{"compound": "tetragonal AgBiOSe", "space_group": "P4/nmm, #129", "method": "r2SCAN+rVV10", "volume [Å³ per atom]": 18.7}
{"compound": "Cs3Mo3Se4", "space_group": "P63/m", "method": "r²SCAN", "volume [Å³ per atom]": 38.1}
{"compound": "cubic SiS₂ (silicon disulfide)", "space_group": "Pa3̄, #205", "method": "rev-vdW-DF2", "volume [Å³ per atom]": 15.8, "lab value": "SiS2 (I-42d): volume 21.34 Å³/atom (diffraction)"}
{"compound": "trigonal NiOs₂O₆", "space_group": "P3̄1c, #163", "method": "r²SCAN", "volume [Å³ per atom]": 10.2}
{"compound": "Ba2Ga3Si", "space_group": "P-6m2", "method": "r²SCAN", "volume [Å³ per atom]": 27.8}
{"compound": "trigonal CoCu₂", "space_group": "P3̄m1, #164", "method": "r²SCAN", "volume [Å³ per atom]": 11.2}
{"compound": "tetragonal ordered CsInI₀.₅Br₂.₅", "space_group": "I4, #79", "method": "r2SCAN+rVV10", "volume [Å³ per atom]": 38.0}
{"compound": "monoclinic TlScZrS₄", "space_group": "C2/c, #15", "method": "r2SCAN+rVV10", "volume [Å³ per atom]": 23.8}
{"compound": "orthorhombic LiNiVF₇", "space_group": "C222₁, #20", "method": "r2SCAN+U", "volume [Å³ per atom]": 11.0}
{"compound": "tetragonal Li₃MnN₂", "space_group": "I4̄2d, #122", "method": "r²SCAN", "volume [Å³ per atom]": 9.2}
{"compound": "rhombohedral MgTeO₃ (magnesium tellurite)", "space_group": "R3̄, #148", "method": "vdW-DF3-opt2", "volume [Å³ per atom]": 14.6}
{"compound": "monoclinic RaMnFe₂O₆", "space_group": "Cm, #8", "method": "r²SCAN", "volume [Å³ per atom]": 14.6}
{"compound": "cubic RhZrTe", "space_group": "F4̄3m, #216", "method": "GGA-PBE", "volume [Å³ per atom]": 21.6}
{"compound": "trigonal Ba₂LaAl₂NbO₉", "space_group": "P3̄m1, #164", "method": "r²SCAN", "volume [Å³ per atom]": 12.1}
{"compound": "Fe3P", "space_group": "I-4", "method": "r²SCAN", "volume [Å³ per atom]": 11.4}
{"compound": "tetragonal Mn₄B", "space_group": "I4/mcm, #140", "method": "r²SCAN", "volume [Å³ per atom]": 11.6}
{"compound": "InTaS3I", "space_group": "P2", "system": "no spin", "method": "r2SCAN+rVV10", "volume [Å³ per atom]": 27.8}
{"compound": "monoclinic Li₂Mn₃O₇", "space_group": "C2/m, #12", "method": "PBE+U", "volume [Å³ per atom]": 10.3}
{"compound": "orthorhombic CeGd₂Au₂", "space_group": "Pbam, #55", "method": "r²SCAN", "volume [Å³ per atom]": 26.6}
{"compound": "trigonal EuIn₂", "space_group": "P3̄m1, #164", "method": "GGA-PBE", "volume [Å³ per atom]": 28.5, "lab value": "EuIn2 (P63/mmc): volume 28.11 Å³/atom (diffraction)"}
{"compound": "tetragonal Gd₂Ir₅SnB₂", "space_group": "P4/mbm, #127", "method": "r²SCAN", "volume [Å³ per atom]": 15.2}
{"compound": "orthorhombic AgSO₄ (silver(II) sulfate)", "space_group": "Ibam, #72", "method": "HSE", "volume [Å³ per atom]": 15.4}
{"compound": "LiAlS2", "space_group": "P41212", "method": "HSE", "volume [Å³ per atom]": 20.6}
{"compound": "orthorhombic NiS₂ (nickel disulfide)", "space_group": "Pbca, #61", "method": "GGA-PBE", "volume [Å³ per atom]": 18.9, "lab value": "NiS2 (Pa-3): volume 15.24 Å³/atom (135 K, diffraction)"}